Task: estimate the r²SCAN result for Ti4CrMn6Fe (#166).
Answer: largest atomic moment 2.58 μB, magnetisation 0.67 T and size of the spin polarisation at Fermi level 10 %

Q: What does r²SCAN give for FeRhO3 (#161)?
A: The largest atomic moment is 3.72 μB, the magnetisation is 0.00 T and the lead of parallel spins over the best other order is -174 meV per magnetic atom.

Task: estimate the r2SCAN+U+rVV10 result for orthorhombic vanadium(III) phosphate (#63).
Answer: largest atomic moment 1.52 μB, magnetisation 0.00 T and lead of parallel spins over the best other order -25 meV per magnetic atom
In the lab, it shows an ordered moment of 0.8 μB (for V, at 2 K, by neutron diffraction, on a powder).

Q: What does r2SCAN+rVV10 give for Mn2Ni2P2O (#139)?
A: The largest atomic moment is 3.02 μB, the magnetisation is 0.00 T, the size of the spin polarisation at Fermi level is 0.0 % and the lead of parallel spins over the best other order is -100 meV per magnetic atom.

Task: estimate the r²SCAN result for TiMnIr2 (#225).
Answer: largest atomic moment 3.94 μB, magnetisation 0.99 T, size of the spin polarisation at Fermi level 19 % and lead of parallel spins over the best other order 64 meV per magnetic atom

Q: What does r²SCAN give for paramontroseite VO2 (Pnma)?
A: The largest atomic moment is 0.85 μB, the magnetisation is 0.37 T, the size of the spin polarisation at Fermi level is 100 % and the lead of parallel spins over the best other order is 14 meV per magnetic atom.

Q: What does r2SCAN+rVV10 give for EuBiThO5 (#129) (remark: the magnetic order is undecided)?
A: The largest atomic moment is 5.94 μB, the magnetisation is 0.57 T, the size of the spin polarisation at Fermi level is 85 % and the lead of parallel spins over the best other order is 1 meV per magnetic atom.

Q: What does r²SCAN give for MnCoPt2Al2 (#123) (remark: the magnetic order is undecided)?
A: The largest atomic moment is 4.15 μB, the magnetisation is 0.00 T, the size of the spin polarisation at Fermi level is 0.0 % and the lead of parallel spins over the best other order is -3.7 meV per magnetic atom.

Q: What does r²SCAN give for LiCr3O8 (#12)?
A: The largest atomic moment is 2.25 μB, the magnetisation is 0.00 T and the lead of parallel spins over the best other order is -7 meV per magnetic atom.

Task: estimate the r²SCAN result for CsCuFeF6 (#76).
Answer: largest atomic moment 3.95 μB, magnetisation 0.00 T and lead of parallel spins over the best other order -46 meV per magnetic atom

Task: estimate the r2SCAN+rVV10 result for Ti2ClF5 (#38).
Answer: largest atomic moment 0.69 μB, magnetisation 0.18 T and lead of parallel spins over the best other order 4 meV per magnetic atom

Task: estimate the r²SCAN result for Y2MnCo3 (R-3m).
Answer: largest atomic moment 3.35 μB, magnetisation 0.76 T, size of the spin polarisation at Fermi level 51 % and lead of parallel spins over the best other order 74 meV per magnetic atom

Q: What does GGA-PBE give for Cr5CoB4 (#83)?
A: The largest atomic moment is 0.79 μB, the magnetisation is 0.17 T, the size of the spin polarisation at Fermi level is 3 % and the lead of parallel spins over the best other order is 0.0 meV per magnetic atom.

Q: What does r2SCAN+rVV10 give for Eu3Be4Si2As2 (P-3m1) (remark: the magnetic order is undecided)?
A: The largest atomic moment is 6.74 μB, the magnetisation is 1.18 T, the size of the spin polarisation at Fermi level is 95 % and the lead of parallel spins over the best other order is 3 meV per magnetic atom.

Task: estimate the GGA-PBE result for D019 Fe3Ge.
Answer: largest atomic moment 2.19 μB, magnetisation 1.55 T, size of the spin polarisation at Fermi level 24 % and lead of parallel spins over the best other order 69 meV per magnetic atom
When it is measured, the ordered moment is 2 μB (hexagonal kagome, Mn3Sn type, for Fe) and the saturation moment per atom is 1.637 μB (hexagonal DO19, 5 K, VSM magnetometry).

Q: What does r²SCAN give for NbFe4Al8 (#139)?
A: The largest atomic moment is 1.90 μB, the magnetisation is 0.44 T and the size of the spin polarisation at Fermi level is 5 %.

Task: estimate the r²SCAN result for La5YGe2N2 (#99).
Answer: largest atomic moment 0.25 μB, magnetisation 0.16 T, size of the spin polarisation at Fermi level 33 % and lead of parallel spins over the best other order 28 meV per magnetic atom

Task: estimate the r²SCAN result for Rb2MnS4 (I41/amd).
Answer: largest atomic moment 4.05 μB, magnetisation 0.00 T and lead of parallel spins over the best other order -49 meV per magnetic atom

Q: What does r²SCAN give for CoThN (Cmcm) (remark: the magnetic order is undecided)?
A: The largest atomic moment is 1.76 μB, the magnetisation is 0.35 T, the size of the spin polarisation at Fermi level is 18 % and the lead of parallel spins over the best other order is 0.8 meV per magnetic atom.

Q: What does r²SCAN give for KCuFe2O4 (#5)?
A: The largest atomic moment is 3.45 μB, the magnetisation is 0.00 T and the lead of parallel spins over the best other order is -453 meV per magnetic atom.

Task: estimate the r²SCAN result for RbLaOs2O7 (#123).
Answer: largest atomic moment 0.97 μB, magnetisation 0.00 T and lead of parallel spins over the best other order -77 meV per magnetic atom

Task: estimate the r2SCAN+rVV10 result for CsTcCl5 (#12).
Answer: largest atomic moment 1.95 μB, magnetisation 0.00 T and lead of parallel spins over the best other order -21 meV per magnetic atom

Q: What does r²SCAN give for Nb5O12 (#82)?
A: The largest atomic moment is 0.11 μB, the magnetisation is 0.05 T, the size of the spin polarisation at Fermi level is 91 % and the lead of parallel spins over the best other order is 18 meV per magnetic atom.

Task: estimate the GGA-PBE result for γ′-Fe3NiN.
Answer: largest atomic moment 2.21 μB, magnetisation 1.73 T, size of the spin polarisation at Fermi level 60 % and lead of parallel spins over the best other order 75 meV per magnetic atom
When it is measured, the saturation moment per atom is 1.43 μB (powder).